Computed values

Calculations on trigonal CoAuCu2Sn4 in P3m1 (at 4.5 gigapascals) with LDA yield an average volume per atom of 18 A^3/atom.
Calculations on ZnTe in F-43m with PBEsol (remark: doubtful) yield a static dielectric constant ε0 of 12. In the lab, it shows a static permittivity of 10.1 (300 K).
With rVV10, we obtain for tungstenite (tungsten(IV) sulfide) in P6_3/mmc (under uniaxial strain of -1.5% in the [11-20] direction) (remark: doubtful) a CBM effective mass of 0.54 m₀.
With HSE06@PBE, we obtain for m-zirconium(IV) oxide (biaxially strained by +3% in the (001) plane, cell otherwise fixed) a calculated minimum vertical band gap of 5.569 eV. Experimentally, unstrained ZrO2 (monoclinic, P21/c) has a smallest direct gap of 5.3 eV (electron energy loss spectroscopy).
With PET-MAD-S 1.6+D3(BJ) (machine-learned potential), we obtain for a sheet of TiSn2S3Se3 (+1% uniaxial strain along a shortest lattice vector) an elastic strain energy of 0.804 meV per atom and a uniaxial stress (tension positive) of 0.634 N/m.
Calculations on SrZr3O6 in R32 with PBEsol yield a density of 5.846 g/cc, a mean NN distance of 2.098 Å, an a of 5.916 Å, a c lattice constant of 12.86 Å and a Zr-site bond distance averaged over the first neighbor shell of 2.140 Å.
With PBEsol, we obtain for a 2D sheet of ordered AlSe0.5S0.5 a mean NN distance of 2.347 Å, a height difference Δz between the highest and lowest atoms of 5.022 Å, an a of 3.629 Å, a b lattice parameter of 6.276 Å and an average of the 4 shortest interatomic distances from the Al site of 2.430 Å.
Calculations on monoclinic ordered Sn0.25Ge0.75O2 in P2 (under uniaxial strain of -2% in the [001] direction) with optB88-vdW (remark: doubtful) yield a harmonic average of the effective mass of holes over crystal directions of 0.825 m₀.
With SevenNet-0 (machine-learned potential), we obtain for tetragonal Pb3SnRu2O9 in P4/mmm (biaxially strained by +1.5% in the (110) plane, cell otherwise fixed) an elastic strain energy of 6.372 meV per atom and a ⟨σ∥⟩ (tension positive) of 4.969 GPa.
Calculations on tetragonal PbSrHf2O6 in P4/mmm with PBEsol (remark: doubtful) yield a CBM effective mass of 0.46 m₀.
Calculations on zinc-blende AlP in F-43m (+1.2% uniaxial strain along [110]) with r2SCAN yield a minimum optical phonon frequency ω_min at the Γ point (imaginary modes negative) of 434.3 cm^-1.
Calculations on rhombohedral PbGe3SSe3 in R3m with SevenNet-0 (machine-learned potential) (remark: doubtful: it relaxed to a cell whose proportions differ from the given one's by over 8%) yield an E_f of -0.3 eV/atom.